Calculated properties

compound	space group	system	method	result	experiment
CsKUBr$_6$	F$\bar{4}$3m	-	GGA-PBEsol	length of lattice vector a 10.88 Å; density 4.580 g/cc; average nearest-neighbour interatomic distance 2.991 Å	-
Ag$_2$InF$_5$	Cmcm	under biaxial strain of +0.5% in the (010) plane	r²SCAN	length of lattice vector a 4.253 Å; b-axis length 12.53 Å; c-axis lattice parameter 10.43 Å; density 5.087 g/cc; average nearest-neighbour interatomic distance 2.133 Å; minimum distance from F to its nearest neighbors 2.042 Å	-
Nb2CSe2	R-3m	-2% biaxial strain in the (0001) plane	r2SCAN+D3(BJ)	length of lattice vector a 3.254 Å; c-axis lattice parameter 27.51 Å; density 7.025 g/cc; average nearest-neighbour interatomic distance 2.373 Å; minimum distance from Se to its nearest neighbors 2.607 Å; longest Se bond length in the first coordination shell 2.607 Å	-
HfTiPt$_9$In	I4/mmm	pressure: 2 GPa	r²SCAN	length of lattice vector a 5.617 Å; c-axis lattice parameter 23.83 Å; density 18.52 g/cc; average nearest-neighbour interatomic distance 2.756 Å; minimum distance from Ti to its nearest neighbors 2.717 Å; longest Ti bond length in the first coordination shell 2.824 Å	-
Co$_3$CuNi$_4$	Cm	-	r²SCAN	length of lattice vector a 16.23 Å; b-axis length 2.448 Å; c-axis lattice parameter 4.345 Å; density 9.194 g/cc; average nearest-neighbour interatomic distance 2.430 Å; conventional unit cell angle β 96.16 °	-
WTi$_2$Al$_3$	Amm2	-	r²SCAN	length of lattice vector a 4.023 Å; b-axis length 3.756 Å; c-axis lattice parameter 12.41 Å; density 6.382 g/cc; average nearest-neighbour interatomic distance 2.750 Å; minimum distance from W to its nearest neighbors 2.746 Å	-
chalcopyrite CuGaTe2	I-42d	-	HSE	length of lattice vector a 6.063 Å; c-axis lattice parameter 12.03 Å; density 5.835 g/cc; average nearest-neighbour interatomic distance 2.607 Å; minimum distance from Te to its nearest neighbors 2.595 Å; longest Te bond length in the first coordination shell 2.642 Å	a = 5.99, c = 11.91 Å (experimental value quoted from Hahn et al.), density = 5.87 g/cm³ (chalcopyrite)
AlBN2	P3m1	+1.5% biaxial strain in the (0001) plane	GGA-PBEsol	length of lattice vector a 2.894 Å; c-axis lattice parameter 4.640 Å; density 3.247 g/cc; average nearest-neighbour interatomic distance 1.650 Å; minimum distance from B to its nearest neighbors 1.517 Å; longest B bond length in the first coordination shell 1.517 Å	-